| Compound | Space group | System | Functional | Remark | Result | experimental value |
|---|---|---|---|---|---|---|
| (100)-oriented Rb$_{2}$PdH$_{4}$ surface | I4/mmm | 15.0 Å film | HSE06 | - | slab thickness between the outermost nuclei 14.25 angstrom; minimum distance between any two atoms 1.627 angstrom | - |
| Ba4N2HBr | R-3m | - | r²SCAN | - | formation enthalpy -1.08 eV/atom | - |
| CsCuF3 | P4/mbm | (100) surface, 12.9 Å film | PBEsol+D3 | doubtful: it includes the strain energy of another functional's geometry | surface energy per unit area 0.40 J/m^2 | - |
| (0001)-oriented Fr$_{2}$RbSb surface | P6$_{3}$/mmc | 18.0 Å film | r²SCAN+D3(BJ) | - | electron affinity (EA) 1.52 eV | - |
| FeCo3Pd3 | Imm2 | (010) surface, 5.3 Å film | r²SCAN | - | work function 4.42 eV | - |
| K$_{2}$TeI$_{3}$Br | Fmm2 | - | DD-r²SCANH | - | theoretical electronic band gap 3.23 eV | - |
| (100)-oriented Mg$_{5}$La$_{2}$Sc surface | I4/mmm | 7.5 Å film | PBEsol | doubtful: the cell's symmetry or starting geometry may have kept it from a lower structure | work function 3.39 eV | - |
| Zr2CoSi2 | C2/m | (010) surface, 5.8 Å film | HSE12s | - | work function 4.03 eV | - |
| (110)-oriented Ni$_{5}$CuAl$_{4}$ surface | P4/mmm | 8.1 Å film | HSE06 | doubtful: it includes the strain energy of another functional's geometry | surface energy per unit area 1.75 J/m^2 | - |
| (110)-oriented InNiGe surface | F$\bar{4}$3m | 10.4 Å film | PBEsol | - | surface energy per unit area 1.06 J/m^2 | - |
| Zr$_{6}$PtIn | Pm$\bar{3}$ | neutral Pt vacancy defect (VPt), 32-atom cell | r²SCAN | - | density of electronic states g(E) within roughly 0.4 eV on either side of the Fermi level 1.010 states/eV per atom | - |
| Nb2CSi | P63/mmc | - | PET-OMAD-S (machine-learned potential) | - | arithmetic mean of the Voigt and Reuss shear moduli 104.5 GPa; Hill-averaged Young's modulus 266.6 GPa; elastic stiffness constant C$_{11}$ 286.6 GPa; elastic stiffness constant C$_{12}$ 126.2 GPa; elastic stiffness constant C$_{13}$ 163.8 GPa; elastic stiffness constant C$_{33}$ 310.8 GPa | - |
| PrAlO3 | R-3c | (11-20) surface, 5.3 Å film | r²SCAN | - | magnetic moment 0.40 Bohr magnetons per atom | - |
| (100)-oriented AgCu$_{9}$ surface | C2/m | 8.1 Å film | r²SCAN | - | mean distance to the closest neighbouring atom 2.461 angstrom; slab thickness between the outermost nuclei 7.155 angstrom; minimum distance between any two atoms 2.409 angstrom | - |
| (110)-oriented Rh$_{2}$NiGe surface | Fm$\bar{3}$m | 4.2 Å film | PBEsol+DMFT | - | theoretical electronic band gap 0.00 eV | - |
| UCu$_{2}$Si$_{2}$ | P4/nmm | - | PET-OMat-S (machine-learned potential) | - | atomic volume 15.8 Å³ per atom | UCu2Si2 (I4/mmm): volume = 15.75 Å³/atom (diffraction) |
| Sr2AgO2Br | R-3m | (11-20) surface, 8.0 Å film | r²SCAN | - | valence band maximum below the vacuum level 4.03 eV | - |
| Sn$_{3}$Ge$_{3}$Se$_{2}$S$_{2}$Te$_{2}$ | Cm | - | optB88-vdW | doubtful: it includes the strain energy of another functional's geometry | formation enthalpy -0.34 eV/atom | - |
| (010)-oriented Ti$_{4}$Fe$_{2}$As$_{3}$ surface | Amm2 | 16.6 Å film | PBEsol+DMFT | - | maximum long-time d-shell magnetic moment in the paramagnetic phase 2.279 μB; largest instantaneous d-electron local moment 2.568 μB | - |
| RhSn$_{2}$ | Fm$\bar{3}$m | substitutional Sb impurity at the Sn site (SbSn), 1 in 16 | OFR2 | doubtful: it includes the strain energy of another functional's geometry | energy of substitution 0.03 eV | - |
| (10$\bar{1}$0)-oriented In$_{3}$PAs$_{2}$ surface | P$\bar{3}$m1 | 6.8 Å film | r²SCAN | - | surface energy per unit area 0.63 J/m^2 | - |
| CrPdAgAu | Pmmm | - | r²SCAN | - | density of electronic states g(E) within roughly 0.4 eV on either side of the Fermi level 0.513 states/eV per atom; spin polarization around the Fermi energy 64.88 %; arithmetic mean of the Voigt and Reuss shear moduli 47.12 GPa; Hill-averaged Young's modulus 126.4 GPa; maximum local spin moment 3.922 μB; mixing enthalpy with respect to P4/mmm CrPdAu$_{2}$ and P4/mmm CrPdAg$_{2}$ -21.87 meV atom⁻¹ | - |
| CoNi$_{2}$Zn | I4/mmm | substitutional Ir impurity at the Co site (IrCo), 1 in 8 | r²SCAN+rVV10 | - | energy of substitution 0.08 eV | - |
| Sc$_{2}$FeAu | P4/mmm | neutral Fe-on-Au antisite (FeAu), 32-atom cell | r²SCAN | doubtful: the cells may be in different spin or electronic states, so their differences needn't come from the stated change | density of electronic states g(E) within roughly 0.4 eV on either side of the Fermi level 0.829 states/eV per atom; spin polarization around the Fermi energy -34.40 %; total spin magnetic moment of the cell 10.04 μB; maximum local spin moment 2.805 μB | - |